Formula, Symmetry, System, expt., Method, Remark, Result
gas-phase reaction Al(NEtMe)3 + H2S → Al(NEtMe)2(SH) + HNEtMe, -, -, -, ωB97M(2)//PBE0-D3(BJ), not checked against measurements; the reactants first form a complex; the barrier from the reactants' complex may be much higher, "Δ‡H (one step, 298 K, from separated reactants) -10.2 kJ mol⁻¹"
AlMe3 adsorbed on bare β-Si3N4(0001), -, associative (non-dissociative) adsorption at 0.67 nm⁻², -, RPBE-D3//r²SCAN+rVV10, "not checked against measurements; the surface is metastable, as it has a lower form; at best metastable, as a reacted form is lower in r2SCAN+rVV10", E_ads (vs. ½ Al2Me6) -1.97 eV
gas-phase reaction NbF5(PMe3) → NbF5 + PMe3, -, -, -, a collision-limit estimate on ωB97M(2)//PBE0-D3(BJ), not checked against measurements, upper-limit estimate of log10(k_∞ / s⁻¹) at T = 200 °C 5.0; upper-limit estimate of log10(k_∞ / s⁻¹) at T = 300 °C 7.1; upper-limit estimate of log10(k_∞ / s⁻¹) at T = 400 °C 8.6
the aqueous cleavage of the Si-Sn bond of SiH2(OH)-SnH3 (a cluster model of SiGeSn) by F⁻, -, "3 further explicit waters, etchant at 1 mol/L, direct path with no adduct", -, ωB97M-V/SMD//B3LYP-D4, this method missed its lab check, "E_elec(RC) rel. to isolated reactants -48.3 kJ mol⁻¹; electronic energy of the first transition state relative to the separated reactants (Si-F forms and Si-Sn breaks) -22.0 kJ/mol; ΔE_elec of the intermediate (bond ruptured, new substituent on the central atom) relative to infinitely separated reactants -85.1 kJ mol⁻¹; relative electronic energy of TS2 (H transfer, separated reactants as zero) -30.6 kJ mol⁻¹; ΔE_el(separated reactants → product complex) -106.2 kJ mol⁻¹"
pyrite PtP2, -, -, volume = 15.40 Å³/atom (diffraction), rev-vdW-DF2, -, volume 15.8 Å³ per atom
the gas-phase reaction Mo(C4H6)(CO)4 → Mo(C4H6)(CO)3 + CO, -, C4H6: butadiene, -, a collision-limit estimate on PBE0-D3(BJ), not checked against measurements, upper-limit estimate of log10(k_∞ / s⁻¹) at T = 200 °C 2.6; upper-limit estimate of log10(k_∞ / s⁻¹) at T = 300 °C 5.3; upper-limit estimate of log10(k_∞ / s⁻¹) at T = 400 °C 7.1
amorphous InGaZnO4 generated with a cooling rate of 270 K/ps, -, "24 In atoms, quenched structure 5, no defects", -, r2SCAN meta-GGA, not checked against measurements; a learned potential made the glass, "initial-state contribution to the indium 1s binding-energy shift, averaged over the 14 atoms bonded to 5 O and referenced to the average of all indium atoms 0.03 eV; initial-state contribution to the indium 1s binding-energy shift, averaged over the 9 atoms bonded to 6 O and referenced to the average of all indium atoms -0.02 eV"
TiN(001)/HfO2(010)/TiN(001) heterostructure with HfO2 in the monoclinic phase, -, added O atom (bonded to 2 Hf at 2.02 to 2.10 Å and 1 Ti at 2.07 Å; 2.1 Å into the monoclinic HfO2(010) from the electrode's outer plane) at interstitial O (2.1 Å into the monoclinic HfO2(010) from the electrode's outer plane) in a stack, -, r²SCAN ΔSCF, "atoms' shifts narrowly missed their lab check; one small model of the interface; the stack has a lower, rebuilt form; includes a wider rearrangement of the stack; atoms move off their sites; the oxide's binding energies are probably too high", "O 1s binding energy relative to the Fermi level, calibrated to one measured line 530.57 eV"
a-Al2O3 slab with 7.2 surface OH per nm², -, "Mo(CO)6 adsorbed on a full inhibitor layer of methanesulfonic acid (bound by MeSO3H + OH* → CH3SO3* + H2O; 3.6 per nm²), 1.11 nm² periodic slab, gas held at 10 Pa", -, transition-state theory on ωB97M-V//r²SCAN+rVV10, not checked against measurements; one patch of a glass that a learned potential made; the slab has a lower form; with estimated vibrations, "lg θ_eq for molecular adsorption at 250 °C, with no reactions considered -7.5"
SiHCl2 adsorbed on the Si-terminated C54 TiSi2(111) surface, -, -, -, rev-vdW-DF2, this method missed its lab check, E_f [HCl(g)/SiH4(g)/H2(g) reference] -2.30 eV
one Mo atom on free-standing monolayer 1H-MoS2 with a vacancy of one Mo and all its six S neighbours, -, -, -, HSE06+rVV10 on r²SCAN+rVV10 geometries, not checked against measurements; the empty opening is metastable; leaving the opening costs more, penetration barrier through the sheet from the landing site 0.31 eV
one selenium atom on suspended monolayer 1H-WS2 with a single top-side sulfur vacancy, -, -, -, rev-vdW-DF2 on r²SCAN+rVV10 geometries, "r2SCAN+rVV10 missed the one such barrier measured; bonds of the sheet break open; the guest pulls one of the sheet's atoms from its place; partly strain, at r2SCAN+rVV10's lattice constant", TS energy for crossing the sheet (free-atom reference) 2.76 eV
AlBrI2* ⟶ AlI2* + Br* at the Al-terminated (110) facet of γ-phase TiAl, -, -, -, r²SCAN+rVV10//rev-vdW-DF2, the same calculation in rev-vdW-DF2 missed its lab check; the slab's lower magnetic state isn't used, barrier height from the adsorbed reactant to the transition state 0.09 eV; saddle-point energy with respect to the gaseous reactant -2.27 eV
3C-SiC, "F-43m, No. 216", "K substitutional on C (K_C), optimal growth conditions for doping, K at -0.28 eV and C at -0.59 eV on a chemical-potential scale where the pure elements are 0", -, r²SCAN with HSE06 band edges, not converged with the cell's size; an unsure finite-size correction; not checked against measurements, "formation energy (charge +4, Fermi level at VBM) 5.59 eV; formation energy (charge +3, Fermi level at VBM) 6.18 eV; formation energy with the Fermi level at midgap 9.52 eV"
"clean W(110) vs. a-Si3N4, σ(NH2) = 4.3 nm⁻², σ(NH) = 4.3 nm⁻²", -, "initial uptake of HfI4 after the inhibitor trimethoxy(propyl)silane (100 Pa; a full layer wherever it stays), 10 Pa precursor partial pressure", -, transition-state theory on rev-vdW-DF2//r²SCAN+rVV10 (no better than guessing on published processes), "this method missed its lab check on sticking probabilities; first steps on ideal surfaces, not a film's selectivity; one patch of a glass that a learned potential made; the limits are for a further step that takes 1 s or no time; the slab has a lower form; this approach missed its lab check on selectivity", lower limit of log_10[R_uptake(W(110))/R_uptake(Si3N4)] at 150 °C -7.7; upper limit of log10 of the uptake rate on W(110) over that on Si3N4 at 150 °C -3.7
unsupported 5-cation-layer Hf0.5Zr0.5O2 (101) slab cleaved from the tetragonal P42/nmc phase, -, "indices based on a 3.6 × 3.6 × 5.2 Å unit cell, layered Hf/Zr ordering, 1 adsorbed H2O per face, 45 Å² surface cell", -, r²SCAN+rVV10, not checked against measurements; sensitive to the arrangement of H, average cation Bader charge in cation layer 1 (counted from the surface with the higher vacuum level) 2.66 e; average cation Bader charge in cation layer 2 (counted from the surface with the higher vacuum level) 2.68 e; average cation Bader charge in cation layer 3 (counted from the surface with the higher vacuum level) 2.68 e; average cation Bader charge in cation layer 4 (counted from the surface with the higher vacuum level) 2.68 e; average cation Bader charge in cation layer 5 (counted from the surface with the higher vacuum level) 2.67 e